First-principles data

DFT-r2SCAN predicts that the (110) facet of pyrochlore lutetium pyrogermanate [Fd-3m, no. 227] (remark: may be polar) has a surface energy of 1.78 J/m2. DFT-r2SCAN gives rhombohedral Zr6MnRu3Ga2O2 [R-3m, no. 166] a density of 8.17 g/cm³, an energy above competing phases of 62 meV/atom, a cohesive energy of 6.09 eV/atom and a states at Fermi level of 0.54 per eV per atom. DFT-r2SCAN gives orthorhombic Mg-Fe-Ag compound MgFeAg2 [Pmma, no. 51] a volume of 16.3 Å³/atom. DFT-r2SCAN gives hexagonal nickel gallium germanide Ni3Ga2Ge [P6_3/mmc, no. 194] a formation energy of -0.37 eV/atom. DFT-r2SCAN predicts that the (001) facet of orthorhombic Nb-V-In-Sn compound Nb2V4InSn [Pmmn, no. 59] has a surface energy of 1.50 J/m2. r2SCAN+U gives CsCuF4 [I4/mcm] a formation energy of -2.08 eV/atom. DFT-r2SCAN predicts that orthorhombic calcium silver silicide Ca3Ag4Si3 [Immm, no. 71] has a formation energy of -0.34 eV/atom. r2SCAN+rVV10 predicts that orthorhombic zinc indium tin oxide ZnIn2SnO6 [Pcca, no. 54] has a magnetic moment of 0.00 μB/atom. DFT-r2SCAN predicts that orthorhombic Mg5Se3S2 [Cmc2_1, no. 36] has a density of 2.83 g/cm³, an energy above competing phases of 14 meV/atom and a cohesive energy of 3.75 eV/atom. DFT-r2SCAN predicts that ZrMoGa3 [Cmmm] has a formation energy of -0.33 eV/atom. r2SCAN+U predicts that monoclinic lanthanum copper nickel oxide La2CuNiO5 [C2/m, no. 12] has a density of 6.81 g/cm³. DFT-r2SCAN predicts that orthorhombic strontium zirconium selenide Sr2ZrSe4 [Pbam, no. 55] has a calculated least direct gap of 1.24 eV. r2SCAN+rVV10 predicts that Bi2IrVTe6 [Pc] has a volume of 28.9 Å³/atom. DFT-HSE06 predicts that Bi2MnTe4 [R-3m] has a calculated band gap of 1.13 eV. Experimentally, Bi2MnTe4 (R-3m) has a band gap of 0.17 eV (single crystal, 30 K, infrared interband onset). r2SCAN+rVV10 predicts that RuOI2 [Immm] has a magnetic moment of 0.00 μB/atom. r2SCAN+rVV10 gives monoclinic silver scandium chloride Ag2ScCl7 [C2/c, no. 15] a density of 3.45 g/cm³, an energy above competing phases of 23 meV/atom and a cohesive energy of 3.30 eV/atom. DFT-r2SCAN gives tetragonal LiBrF4 [P4/nmm, no. 129] a formation energy of -1.65 eV/atom. DFT-r2SCAN gives tetragonal manganese aluminum osmium oxide MnAlOsO6 [P-42_1m, no. 113] a formation energy of -2.00 eV/atom. r2SCANh predicts that rhombohedral calcium yttrium hydride CaY3H6 [R-3m, no. 166] has a formation energy of -0.67 eV/atom. r2SCAN+rVV10 predicts that Cd5TeSe4 [Imm2] has a bulk modulus of 51 GPa. DFT-r2SCAN predicts that KSr5Ti4TaVN12 [P4mm] has a bulk modulus of 124 GPa. r2SCAN+rVV10 gives tetragonal manganese zinc phosphide MnZn2P2 [P-4m2, no. 115] a volume of 17.5 Å³/atom. DFT-r2SCAN gives orthorhombic Si4C3NF [Pnma, no. 62] a shear modulus of 53 GPa and a Young's modulus of 130 GPa. DFT-r2SCAN gives monoclinic yttrium copper oxide Y3CuO5 [P2_1/m, no. 11] a formation energy of -3.24 eV/atom. r2SCAN+U gives monoclinic copper magnesium oxide CuMgO2 [C2/m, no. 12] (remark: with a gain too small to trust) a twist of the spin spiral of 306 ° per nm, a period of the spin spiral of 12 Å and an angle from collinear of the spiral's nearest spins that turn of 82 °. DFT-r2SCAN gives Y2IrO5 [C2/m] (remark: the magnetic order is undecided) a magnetic moment of 0.12 μB/atom. DFT-r2SCAN gives orthorhombic strontium zirconium vanadium nitride SrZr2VN5 [Cmc2_1, no. 36] a density of 5.78 g/cm³, an energy above competing phases of 215 meV/atom, a cohesive energy of 5.97 eV/atom and a states at Fermi level of 0.10 per eV per atom. derived from the RPA on the spins' coupling (on r2SCAN+U's orbitals) gives monoclinic NiH6C4O6 [P2_1/c, no. 14] a lead of the best antiparallel order over parallel spins by the RPA of 8 meV per magnetic atom. r2SCAN+rVV10 gives tetragonal BeSi2Sb2 [I4_1/amd, no. 141] a calculated band gap of 0.41 eV. HSE06 under pressure (with r2SCAN+rVV10's cells and pressures) gives trigonal Cs3Er2Br3Cl6 [P-3m1, no. 164] (remark: 4f levels left out) a least direct HSE06 gap's slope with the logarithm of the volume of 1.01 eV. r2SCAN+U+rVV10 predicts that monoclinic V2OCl4 [P2, no. 3] has a volume of 20.8 Å³/atom. r2SCAN+rVV10 predicts that rhombohedral AlCrO4F [R3m, no. 160] has a volume of 14.1 Å³/atom.